DFT results

La2RuGaSb (space group P4/mmm) by HSE06 => mean density of states in a window of roughly ±0.2 eV centred on E$_F$ 0.248 states/eV per atom
Fe4Ag5 (space group I4/mmm) by LDA => mean density of states in a window of roughly ±0.2 eV centred on E$_F$ 0.643 states/eV per atom, spin polarization P close to the Fermi level -46.04 %, largest on-site spin moment 2.547 Bohr magnetons
cubic nickel disilicide (NiSi$_2$) (space group No. 225), +1.2% isotropic strain within the (111) plane by LDA => mean density of states in a window of roughly ±0.2 eV centred on E$_F$ 0.302 states/eV per atom, avg. Fermi velocity v$_F$ 6.771 10⁵ m/s, orientationally averaged unscreened plasma frequency 5.724 eV, basal-plane Drude plasma energy ħω_p 5.798 eV, Drude plasma frequency for light polarized along c 5.574 eV, (ρλ)_avg over directions 12.29 10⁻¹⁶ Ω m² [lab value: unstrained NiSi2 (Fm-3m): plasma energy 4.6 eV (Drude fit to optical constants); unstrained NiSi2 (Fm-3m): plasma energy 4.6 eV]
Ba2IrO4 (space group I4/mmm), -1.5% uniaxial strain along [110] by LDA => mean density of states in a window of roughly ±0.2 eV centred on E$_F$ 0.489 states/eV per atom, strain energy E$_s$ 2.065 meV per atom, uniaxial stress σ (positive in tension) -2.929 GPa
rock salt titanium mononitride (space group No. 225) by optPBE-vdW => mean density of states in a window of roughly ±0.2 eV centred on E$_F$ 0.438 states/eV per atom, avg. Fermi velocity v$_F$ 6.779 10⁵ m/s, orientationally averaged unscreened plasma frequency 7.504 eV, (ρλ)_avg over directions 6.114 10⁻¹⁶ Ω m² [lab value: plasma energy 7 eV]
orthorhombic Ag$_4$TiY (space group No. 65) by optB88-vdW => mean density of states in a window of roughly ±0.2 eV centred on E$_F$ 0.623 states/eV per atom, spin polarization P close to the Fermi level 26.70 %, largest on-site spin moment 0.772 Bohr magnetons
YScAg2 (space group P4/mmm), on the lattice of YScCu2 by r²SCAN+D3(BJ) => mean density of states in a window of roughly ±0.2 eV centred on E$_F$ 0.654 states/eV per atom, avg. Fermi velocity v$_F$ 4.633 10⁵ m/s, orientationally averaged unscreened plasma frequency 5.159 eV, basal-plane Drude plasma energy ħω_p 5.452 eV, Drude plasma frequency for light polarized along c 4.519 eV, (ρλ)_avg over directions 10.86 10⁻¹⁶ Ω m²
monoclinic C$_4$Ge$_3$Si (space group No. 6) by HSE06 => mean density of states in a window of roughly ±0.2 eV centred on E$_F$ 0.164 states/eV per atom